DFT results

[r2SCAN+U] La2CoCrO6 (space group P-1): formation energy = -2.85 eV per atom
[r2SCAN] CsMgNpSe₂S (space group Cmcm): formation energy = -1.76 eV per atom
[r2SCAN] Mn3BiSb (space group P-6m2): formation energy = 0.00 eV per atom
[r2SCAN+rVV10] alpha-molybdenum ditelluride: formation energy = -0.31 eV per atom [experiment: MoTe2 (P21/m): formation enthalpy -84 kJ/mol (powder, 298.15 K, quoted from O'Hare and Hope)]
[r2SCANh] ordered Mg₀.₇₅Zn₀.₂₅S (space group P-43m): formation energy = -1.50 eV per atom
[r2SCAN] BaPbCu₄O₄ (space group P2/c): formation energy = -1.11 eV per atom
[PBE] Mn₂FeO₄Br (space group P4/nmm): formation energy = -1.29 eV per atom
[r2SCAN] Lu₂Tc₂O₇ pyrochlore: formation energy = -2.70 eV per atom
[r2SCAN+U+rVV10] sodium manganese dioxide (NaMnO₂) (space group P2₁/c): formation energy = -2.02 eV per atom
[r2SCAN+U] KYCo₂O₅ (space group P4/mmm): formation energy = -2.05 eV per atom
[PBE] CsBaInTe₃ (space group Cmcm): formation energy = -1.08 eV per atom
[r2SCAN] Pa₃Ni₂₀B₆ (space group Fm-3m): formation energy = -0.39 eV per atom